compound  space group  experiment  method  average volume per atom [Å3/atom]
ZnSiN2  R-3m, no. 166  -  DFT (PBE)  8.8
InAl3N2AsP  Pm, no. 6  -  PET-MAD-S 1.6 (machine-learned potential)  16.7
CrFeNiCu  P4mm  -  DFT (PBEsol)  10.9
chalcopyrite-type ZnGeP2  -  volume = 20.05 Å³/atom (diffraction)  DFT-LDA  19.2